DFT results

formula & symmetry & case & method & result & measured \\
\hline
HfCuSi (210) & Pnma, orthorhombic & - & DFT (r2SCAN) & surface formation energy 1.83 J/m^2 & - \\
LaY2Ta3O12 & C2/c, monoclinic & - & DFT (r2SCAN) & bulk modulus K 152 GPa & - \\
Be10O7N2 & R3m, rhombohedral & - & DFT (r2SCAN) & modulus of rigidity 172 GPa; Young modulus 409 GPa & - \\
NaMgP7 & P213, cubic & - & r2SCAN+rVV10 & calculated bandgap energy 1.53 eV & - \\
rhombohedral LaAlO3 & R-3c, rhombohedral & temperature: 300 & Boltzmann equation in PET-MAD, on a structure that the potential relaxed and DFT didn't & fractional contribution of the wave-like channel to κph at room temperature from the BTE using a machine-learning potential (MLP) 6.87 %; τ_4ph⁻¹/τ_tot⁻¹ for heat-carrying phonons at room temperature (machine-learned potential, Boltzmann equation) 6.3 %; thermal-conductivity-weighted median phonon mean free path at room temperature from the BTE with a machine-learning interatomic potential 5.1 nm; MLIP lattice thermal conductivity in the a direction at room temperature from the phonon BTE 11.29 W/m-K; bb component of the lattice thermal conductivity tensor at room temperature (BTE with MLIP force constants) 11.29 W/m-K; κL along c at room temperature (MLIP-BTE) 12.92 W/m-K & thermal conductivity = 9 W/(m K) (295 K) \\
Sr4Sb2Se & Pbam, orthorhombic & - & r2SCAN+rVV10 & modulus of rigidity 19 GPa; Young modulus 48 GPa & - \\
SrCoTi2O6 & Pmn21, orthorhombic & - & r2SCAN+U & atomic volume 11.0 Å³/atom & - \\
Ni4BeSi (100) & P4/mmm, tetragonal & NSP calculation & DFT (r2SCAN) & surface formation energy 2.60 J/m^2 & - \\